- orthorhombic Ni$_{4}$B$_{3}$, (001) biaxial strain, ε$_{∥}$ = -3%, ε$_{⊥}$ = 0: PBEsol mean density of states in a window of roughly ±0.4 eV centred on E$_{F}$ 0.321 states/eV per atom, E$_{strain}$ 31.77 meV/atom, average in-plane stress (σ$_{xx}$ + σ$_{yy}$)/2 (tensile > 0) -22.34 GPa
- MnCo7 [Cmm2], +3% uniaxial strain along [100]: MEAM (force field) E$_{strain}$ 6.250 meV/atom, longitudinal stress in uniaxial tension (+) or compression (−) 5.821 GPa
- ruthenium oxide [Pa-3, cubic]: LDA incompressibility 343 GPa; vs experiment: bulk modulus 399 GPa (cubic Pa-3)
- ordered Cd$_{0.75}$Zn$_{0.25}$S [Cm, monoclinic]: HSE06@PBE theoretical direct band gap 2.292 eV
- FePt2Pd [P4/mmm]: r²SCAN (remark: not the ground state) theoretical energy band gap 0.00 eV
- Ga$_{3}$Al$_{2}$N$_{2}$As$_{3}$ [R3m, rhombohedral]: r²SCAN (remark: doubtful: it includes the strain energy of another functional's geometry) E$_{form}$ -0.44 eV atom⁻¹
- alpha-hafnium metal: SevenNet-0 (machine-learned potential) average volume per atom 22.5 A^3/atom; vs experiment: volume 22.38 Å³/atom (diffraction)
- L12 Ni$_{3}$Ge: PBE ⟨v$_{F}$⟩ 1.604 10⁵ m/s, Hill shear modulus 87.28 GPa, Young's modulus (Voigt–Reuss–Hill average) 227.6 GPa, second-order elastic constant C$_{11}$ 279.9 GPa, second-order elastic constant C$_{12}$ 150.2 GPa, second-order elastic constant C$_{44}$ 106.5 GPa; vs experiment: C11 263 GPa (L12), C12 143 GPa (single crystal), C44 103 GPa (single crystal)
- NiAs-type molybdenum mononitride [P6$_{3}$/mmc, hexagonal]: PBEsol theoretical density 9.276 g/cm³, avg. NN distance r$_{NN}$ 2.153 Å, lattice constant a 2.893 Å, lattice parameter c 5.433 Å, average distance from the Mo site to its 6 nearest neighbors 2.153 Å; vs experiment: MoN (hexagonal): density 9.2 g/cm³ (298 K)
- GeSiO$_{3}$ [R-3, rhombohedral]: GW (G0W0 from PBE) theoretical direct band gap 5.366 eV
- AuIn$_{2}$Sn$_{2}$ [I4/mmm, tetragonal]: AM05 mean density of states in a window of roughly ±0.2 eV centred on E$_{F}$ 0.423 states/eV per atom
- YCu [Pm-3m]: PBE (remark: without LO-TO splitting) top zone-centre optical mode 147 cm-1